Calculated properties

compound	space group	system	method	remark	result	measured
GaAlO3	R3c	neutral Ga vacancy, 40-atom cell	optB88-vdW	-	net spin magnetic moment per cell 3 μ_B; maximum site-projected spin moment 0.433 μ_B	-
PtS2	P-3m1	sheet, 2 layers	PBE	-	CBM depth below vacuum 4.75 eV	-
ordered Sn0.5Si4.5C	P3, no. 143	-	MACE-MPA-0 (machine-learned potential)	-	enthalpy of formation 0.20 eV per atom	-
CuNaCl2	P3m1, no. 156	(11-20) facet, 4.1-Å-thick slab	HSE06	-	theoretical energy band gap 3.63 eV	-
Mg6P3Br2Cl	R32, no. 155	-	PBEsol	-	bulk modulus 48 GPa	-
GaPO4	I-4, no. 82	neutral P self-interstitial, supercell of 30 atoms	HSE06@PBE	doubtful	theoretical largest energy gap near the Fermi level 2.204 eV	undoped GaPO4 (P3121): band gap 7.1 eV
NaSc3HgSb2As2	Cmm2	-	PBE	-	As–neighbour distance averaged over the 5 closest atoms 2.730 angstrom	-
BN	Cmc21, no. 36	neutral B self-interstitial, 32-atom simulation cell, +1% equibiaxial strain parallel to (11-20)	LDA	doubtful: the moment doesn't fit the electron count, so bands are partly filled on this k-mesh	theoretical largest energy gap near the Fermi level 1.835 eV; theoretical energy separation between the highest filled and lowest empty states 0.000 eV	undoped BN (hexagonal, P63/mmc): band gap 6.4 eV (approximate)
WHfSe4	Cm	-	rev-vdW-DF2	-	DOS within ~0.2 eV of EF 0.539 states/eV per atom	-
MoW2	I4/mmm, no. 139	(001) facet, 18.9-Å-thick slab	WC	doubtful: it includes the strain energy of another functional's geometry	E_surf 4.46 J/m²	-
RuHf	-	film with its surfaces parallel to the (110) planes, about 9 Å thick, with aluminum in place of the outermost hafnium	PBE	-	average nearest-neighbor distance 2.638 angstrom; z_max − z_min of the atomic positions 6.550 angstrom; shortest interatomic distance between a substituted site and the remainder of the film 2.642 angstrom	-
Nb2Ti4C3N3	Pm, no. 6	W incorporated on the Ti sublattice (site 4 of 4), with 25% tungsten	PBEsol	-	DOS within ~0.4 eV of EF 0.369 states/eV per atom	-
inverse spinel Ga2MgO4	Imma, no. 74	Zn incorporated on the Ga sublattice (4-fold site), 1 out of 16	r2SCAN+rVV10	-	net spin magnetic moment per cell 1 μ_B; maximum site-projected spin moment 0.153 μ_B	-
CrSeTe	P3m1, no. 156	-	rev-vdW-DF2	-	cell volume per atom 22.6 Å³/atom	-
vacancy-ordered double perovskite OsK2Br6	-	-	PBE	-	DOS within ~0.4 eV of EF 0.420 states/eV per atom; spin polarization P close to the Fermi level -74.87 %; maximum site-projected spin moment 1.411 μ_B	-
MgZnCl4	C2/m	sheet, 1 layer	LDA	-	CBM depth below vacuum 3.14 eV	-
AlMo3	Immm, no. 71	(010) facet, 8.8-Å-thick slab	LDA	doubtful: it includes the strain energy of another functional's geometry	E_surf 2.75 J/m²	-
Ni3IrGeSi3	Pm, no. 6	Ga incorporated on the Si sublattice (next to 2 Ge, 1 Ir and 5 Ni), 1 out of 12	r²SCAN	-	DOS within ~0.4 eV of EF 0.267 states/eV per atom	-
rock-salt NiO	-	(110) facet, 8.6-Å-thick slab	PET-OMAD-S (machine-learned potential)	-	E_surf 1.00 J/m²	-
Al5Cu3Ni2	Cm, no. 8	(010) facet, 4.0-Å-thick slab	r²SCAN	-	E_surf 1.64 J/m²	-
bcc Fe	-	(001) facet, 7.0-Å-thick slab	PBEsol	-	average nearest-neighbor distance 2.403 angstrom; slab thickness d between the centres of the outermost atoms 5.561 angstrom; minimum distance between any two atoms 2.397 angstrom	-
MoW2S6	Cm, no. 8	nanosheet, 2-layer	HSE06@PBE	-	theoretical minimum direct energy gap 2.294 eV	-
SnZrTiSiO8	P-1, no. 2	-	MACE-MPA-0 (machine-learned potential)	-	Debye temperature from elastic wave velocities 674.8 K	-
NiPdGe	Amm2, no. 38	(010) facet, 11.1-Å-thick slab	PBE	-	E_surf 1.50 J/m²	-
cinnabar (HgS)	-	(10-10) facet, 4.8-Å-thick slab	LDA	doubtful: it includes the strain energy of another functional's geometry	E_surf 0.56 J/m²	-
SnCa3H2	Cmcm, no. 63	(110) facet, 13.8-Å-thick slab	PBEsol	-	slab thickness d between the centres of the outermost atoms 12.58 angstrom; minimum distance between any two atoms 2.165 angstrom	-
Ga2NAs	Pmn21, no. 31	(100) facet, 3.6-Å-thick slab	r²SCAN	-	ionization potential (IP) 5.74 eV	-
NaCl-type VO	-	-	LDA	-	cell volume per atom 8.6 Å³/atom	volume 8.57 Å³/atom (diffraction)
CdCl2-type NiI2	R-3m, no. 166	nanosheet, 4-layer	rev-vdW-DF2	not the ground state	average nearest-neighbor distance 2.721 angstrom; z_max − z_min of the atomic positions 22.60 angstrom; average spacing between adjacent layers 6.524 angstrom	-
SnF4	I4/mmm, no. 139	nanosheet, 2-layer	r2SCAN+D3(BJ)	-	energy of cleavage 0.49 J/m²	-
B1 ZrN	-	(001) facet, 9.1-Å-thick slab	PBE	-	work function φ 2.14 eV	ZrN (Fm-3m): work function 3.9 eV
MoB4	Immm	(110) surface, 10.2 Å film	PET-OMat-S (machine-learned potential)	-	E_surf 1.85 J/m²	-